Formula & Space group & System & Theory & Remark & Result & experiment \\
\hline
Ti2TaNi & P4/mmm & - & MACE-MPA-0 (machine-learned potential) & doubtful: it relaxed to a cell whose proportions differ from the given one's by over 8% & elastic tensor component C$_{44}$ 62.75 GPa; Poisson's ratio (Voigt–Reuss–Hill average) 0.390; longitudinal sound velocity v$_l$ (polycrystalline) 4.742 km s⁻¹; polycrystalline shear wave velocity 2.017 km s⁻¹; Debye temperature derived from elastic moduli 272.1 K & - \\
Ni-Au compound Ni$_7$Au$_2$ & P$\bar{3}$1m & - & EAM (force field) & - & elastic tensor component C$_{44}$ 43.28 GPa; Poisson's ratio (Voigt–Reuss–Hill average) 0.353; longitudinal sound velocity v$_l$ (polycrystalline) 4.105 km s⁻¹; polycrystalline shear wave velocity 1.957 km s⁻¹; Debye temperature derived from elastic moduli 283.6 K & - \\
FeCu7 & Fm-3m & - & PBEsol & not the ground state & elastic tensor component C$_{44}$ 90.55 GPa; maximum spin magnetic moment on a single atom 2.469 Bohr magnetons; Poisson's ratio (Voigt–Reuss–Hill average) 0.339; longitudinal sound velocity v$_l$ (polycrystalline) 5.188 km s⁻¹; polycrystalline shear wave velocity 2.558 km s⁻¹; Debye temperature derived from elastic moduli 380.2 K & - \\
TiSiSe & P4/nmm & - & r2SCAN & doubtful: it relaxed to a cell whose proportions differ from the given one's by over 8% & elastic tensor component C$_{44}$ 40.75 GPa; Poisson's ratio (Voigt–Reuss–Hill average) 0.165; longitudinal sound velocity v$_l$ (polycrystalline) 4.978 km s⁻¹; polycrystalline shear wave velocity 3.153 km s⁻¹; Debye temperature derived from elastic moduli 398.2 K & - \\
lead telluride & P6$_3$/mmc & started as NiAs type & r2SCAN & - & elastic tensor component C$_{44}$ 35.46 GPa; Poisson's ratio (Voigt–Reuss–Hill average) 0.278; longitudinal sound velocity v$_l$ (polycrystalline) 2.990 km s⁻¹; polycrystalline shear wave velocity 1.660 km s⁻¹; Debye temperature derived from elastic moduli 167.5 K & PbTe (Fm-3m): Poisson's ratio = 0.256 (isotropic average of measured elastic constants), Debye temperature = 128 K; PbTe (NaCl type, Fm-3m): longitudinal speed of sound = 2900 m/s, transverse speed of sound = 1600 m/s \\
Ta-W compound Ta$_2$W$_7$ & P$\bar{3}$m1 & - & PET-OMat-S (machine-learned potential) & - & elastic tensor component C$_{44}$ 118.1 GPa; Poisson's ratio (Voigt–Reuss–Hill average) 0.318; longitudinal sound velocity v$_l$ (polycrystalline) 4.783 km s⁻¹; polycrystalline shear wave velocity 2.470 km s⁻¹; Debye temperature derived from elastic moduli 323.2 K & - \\
Y3PdIn5 & P-62m & - & MACE-MPA-0 (machine-learned potential) & - & elastic tensor component C$_{44}$ 46.97 GPa; Poisson's ratio (Voigt–Reuss–Hill average) 0.276; longitudinal sound velocity v$_l$ (polycrystalline) 3.807 km s⁻¹; polycrystalline shear wave velocity 2.118 km s⁻¹; Debye temperature derived from elastic moduli 241.6 K & - \\
Mn-Ni-Ga compound MnNi$_5$Ga$_4$ & P4/mmm & - & PET-OMat-S (machine-learned potential) & - & elastic tensor component C$_{44}$ 81.35 GPa; Poisson's ratio (Voigt–Reuss–Hill average) 0.386 & - \\
Na2CdMnCl6 & R3 & - & PET-OMat-S (machine-learned potential) & - & elastic tensor component C$_{44}$ 12.40 GPa; Poisson's ratio (Voigt–Reuss–Hill average) 0.337; longitudinal sound velocity v$_l$ (polycrystalline) 4.053 km s⁻¹; polycrystalline shear wave velocity 2.010 km s⁻¹; Debye temperature derived from elastic moduli 231.6 K & - \\
U-Ru-Ga compound U$_2$Ru$_2$Ga & P4/mbm & - & PET-OMat-S (machine-learned potential) & - & elastic tensor component C$_{44}$ 44.84 GPa; Poisson's ratio (Voigt–Reuss–Hill average) 0.389; longitudinal sound velocity v$_l$ (polycrystalline) 3.886 km s⁻¹; polycrystalline shear wave velocity 1.658 km s⁻¹; Debye temperature derived from elastic moduli 209.3 K & - \\
Rh-Pd compound Rh$_3$Pd$_5$ & I$\bar{4}$m2 & - & PET-OMAD-S (machine-learned potential) & - & elastic tensor component C$_{44}$ 106.4 GPa; Poisson's ratio (Voigt–Reuss–Hill average) 0.337; longitudinal sound velocity v$_l$ (polycrystalline) 5.208 km s⁻¹; polycrystalline shear wave velocity 2.585 km s⁻¹; Debye temperature derived from elastic moduli 357.3 K & - \\
Sc-Cu-Ga compound Sc$_2$Cu$_9$Ga & P4/mmm & on the lattice of Sc2Co9Ga & MACE-MPA-0 (machine-learned potential) & - & elastic tensor component C$_{44}$ 74.27 GPa; Poisson's ratio (Voigt–Reuss–Hill average) 0.386; longitudinal sound velocity v$_l$ (polycrystalline) 5.563 km s⁻¹; polycrystalline shear wave velocity 2.400 km s⁻¹; Debye temperature derived from elastic moduli 348.1 K & - \\